Computed values

Measurements on NbV (alloy, Im-3m) find a shear modulus of 39.7 GPa (Hill average of constants from in-situ neutron diffraction) and a Young's modulus of 109.7 GPa (Hill average of constants from in-situ neutron diffraction). With PBE, we obtain for NbV [Pm-3m] a DOS within ~0.2 eV of E_F of 1.829 states/eV per atom, a Fermi-surface average of v_F of 3.922 10⁵ m/s, a spin polarisation near the Fermi level of -11.44 %, an arithmetic mean of the Voigt and Reuss shear moduli of 22.37 GPa, a Young's modulus (Voigt–Reuss–Hill average) of 64.31 GPa and an elastic modulus C11 of 247.1 GPa. Calculations on trigonal ordered PtS0.5Se0.5Te [P3m1, no. 156] with PW91 yield a DOS within ~0.2 eV of E_F of 0.498 states/eV per atom.